Simulation summary

r²SCAN+D3(BJ) run on C₂H₁₂Ga₂N₂ (space group P2₁/c, monoclinic) (remark: doubtful) finished: mh* (harmonic average over directions) = 2.340 m_e
r2SCAN meta-GGA run on Zn2AgS4 (space group Fd-3m), on the lattice of Co2AgS4 finished: electronic density of states near the Fermi level (within about 0.4 eV) = 0.670 states/eV per atom
DFT (PBEsol) run on B11 TiAu (space group P4/nmm), +1.6% uniaxial strain along [001] finished: volume = 16.5 Å3/atom; vs expt.: unstrained TiAu (Pm-3m): volume 17.23 Å³/atom (diffraction)
HSE06+D3(BJ) run on In₂S₂Se₃Zn₂ (space group P3̄m1, trigonal) finished: volume = 22.5 Å3/atom
MACE-MPA-0 (machine-learned potential) run on IrNi₅ (space group P6̄2m, hexagonal), biaxially strained by -1.5% in the (0001) plane finished: volume = 11.4 Å3/atom
DFT (PBEsol) run on MnN₂Pd (space group I4̄2d, tetragonal), uniaxial strain ∥ [100]: -3.6%, transverse dimensions constant finished: computed band gap Eg = 0.00 eV
r2SCAN meta-GGA run on Hg₂Se₃TeZn₂ (space group C2, monoclinic) finished: mh* (harmonic average over directions) = 0.106 m_e
r2SCAN meta-GGA run on Gd2WO6 (space group I-42m) finished: effective mass of electrons = 2.38 m_e